alpha-Si3N4 (space group P31c)
functional: GW (G₀W₀@r2SCAN)
calculated minimum direct band gap: 7.08 eV
Z factor at the valence band edge: 0.81
spectral weight of the quasiparticle peak at the CBM: 0.85
experimental value: optical gap 5.6 eV (powder, diffuse reflectance edge)

terbium aluminum germanide (Tb2Al3Ge4) (space group Cmce)
functional: DFT (r2SCAN)
4p orbital population per Ge atom (occupied states): 2.9
EF-referenced center of mass of the occupied Ge 4p partial DOS: -3.54 eV

La-Ga compound La5Ga3 (space group I4/mcm)
functional: DFT (r2SCAN)
density of states at the Fermi energy: 0.91 per eV per atom

Mg-Ru-Zn compound Mg8RuZn2 (space group C2/m)
functional: DFT (r2SCAN)
bare intraband plasma frequency ħω_p: 4.50 eV
minimum Drude plasma frequency over polarization directions: 3.59 eV
lowest plasmon energy ħω_pl: 11.97 eV
plasmonic quality factor −ε1/ε2 at 633 nm: 0.57
total solar absorptance of an opaque surface: 29 %
T_vis of a 10 nm film: 18 %